{"formula": "TlSc3O5", "sg": "Pnma", "case": "(013) surface plane", "xc": "r²SCAN", "specific surface energy [J/m2]": 0.78}
{"formula": "Fe2Co2BAs2", "sg": "I4/m", "xc": "r²SCAN", "site magnetic moment (max.) [Bohr magnetons]": 2.41, "saturation magnetisation μ_0M_s [T]": 0.00, "magnitude of the spin polarization at the Fermi level [%]": 0.00, "magnetic energy difference ΔE = E_other − E_FM (lowest-energy other order) [meV per magnetic atom]": -24.6}
{"formula": "Ag15Al16RhSe24S8", "sg": "P1", "xc": "r2SCANh", "V/N [Å^3/atom]": 23.5}
{"formula": "Fe3Rh2Al", "sg": "P4/mmm", "xc": "r²SCAN", "formation energy per atom [eV atom⁻¹]": -0.50}
{"formula": "α-boron suboxide", "case": "(10-11) surface plane", "xc": "RPBE", "RPBE molecular adsorption energy of N2 [eV]": -0.49}
{"formula": "ScWN", "sg": "P4/nmm", "xc": "r²SCAN", "formation energy per atom [eV atom⁻¹]": -1.28}
{"formula": "Mg18Cd5SnTe24", "sg": "P2", "xc": "HSEsol", "formation energy per atom [eV atom⁻¹]": -0.86}
{"formula": "rubidium tantalate", "sg": "Pm-3m", "xc": "PBEsol", "V/N [Å^3/atom]": 13.0, "lab value": "RbTaO3 (C2/m): volume = 16.53 Å³/atom (diffraction)"}
{"formula": "Rb2CaTeO4F2", "sg": "I4/mmm", "xc": "r²SCAN", "calculated density [g/cc]": 4.73, "cohesive energy E_c [eV atom⁻¹]": 4.17}
{"formula": "Y7ZnS5", "sg": "Cmcm", "xc": "r²SCAN", "calculated density [g/cc]": 4.77, "energy relative to competing phases [meV/atom]": 3, "cohesive energy E_c [eV atom⁻¹]": 5.30, "N(E_F) [per eV per atom]": 0.54}
{"formula": "TlLa16Ir15O48", "sg": "P-1", "case": "(011) surface plane", "xc": "r²SCAN", "remark": "may be polar", "specific surface energy [J/m2]": 1.27}
{"formula": "CsNi20Sn4Te8", "sg": "P4/mmm", "xc": "a learned potential, on slabs that it relaxed and DFT didn't", "mean surface energy γ of the equilibrium morphology (slabs relaxed by ML force field, not by DFT) [J/m2]": 0.35, "area fraction of the dominant facet family in the Wulff shape (MLIP-relaxed slabs, no DFT relaxation) [%]": 76, "flatness of the Wulff construction from slabs optimized with a machine-learned interatomic potential and not with DFT": 6.01, "elongation of the Wulff construction from slabs optimized with a machine learning interatomic potential but not with DFT": 1, "Wulff shape sphericity (MLIP-relaxed slabs, no DFT relaxation)": 0.57}
{"formula": "sulvanite Cu3VS4", "sg": "P-43m", "xc": "r2SCANh", "V/N [Å^3/atom]": 19.6, "lab value": "volume = 19.59 Å³/atom (diffraction)"}
{"formula": "Re2AlGe", "sg": "P4mm", "xc": "r²SCAN", "net magnetization [μ_B/atom]": 0.00}
{"formula": "KSbF5", "sg": "P1", "xc": "HSE06", "theoretical direct gap E_g^dir [eV]": 4.80, "theoretical E_gap with SO coupling [eV]": 4.74}
{"formula": "SrAcAlTiO6", "sg": "P4/nmm", "xc": "r²SCAN", "net magnetization [μ_B/atom]": 0.00}